Computed values

Within r²SCAN+rVV10, RhCsAs (P4/nmm) is found to have an energy cost of exfoliation per unit area (ΔE_exf) of 17.7 meV Å⁻².

YB2C (Pmma) was studied in r²SCAN, where its calculated band gap equals 0.00 eV.

ScAlO₃ (scandium aluminate) (P6₃/mmc) was studied in G0W0 from r²SCAN, where its smallest direct quasiparticle gap from G0W0 on top of r2SCAN equals 7.28 eV and its r2SCAN-based G0W0 direct–fundamental gap difference equals 0.19 eV.

GeSe (germanium selenide) (Cmc2₁) was studied in r²SCAN+rVV10, where its ΔE_f equals -0.18 eV per atom. When GeSe (Pnma) is measured, the formation enthalpy is -50.3 kJ/mol (298.15 K, fluorine combustion calorimetry).

Within r²SCAN, AlBe₃AgS₅ (P3m1) is found to have a ΔE_f of -1.06 eV per atom.

Within vdW-DF-cx, 2H beta-gallium selenide is found to have a ΔE_f of -0.55 eV per atom. As measured, GaSe (P-6m2) has a formation enthalpy of -0.824 eV/atom (298 K).

NiSc₂LiC₄ (Immm) was studied in r²SCAN, where its total magnetic moment per atom equals 0.00 μB per atom.

LuRbCs₂F₆ (Fm-3m) was studied in r²SCAN, where its bulk modulus of elasticity equals 33 GPa, its modulus of rigidity (G) equals 13 GPa and its Young's modulus of elasticity equals 34 GPa.

Within PBEsol with the coupling to phonons, MoTc2Si (Fm-3m) is found to have a linear specific heat coefficient of 7.43 mJ/(mol K²).

NaAlSe2 (I4/mcm) was studied in r²SCAN+rVV10, where its static dielectric constant equals 11.6.

TaBeB (Pnma) was studied in r²SCAN, where its calculated band gap equals 0.00 eV.

Al₂YLaO₆ (R32) was studied in r²SCAN, where its total magnetic moment per atom equals 0.00 μB per atom.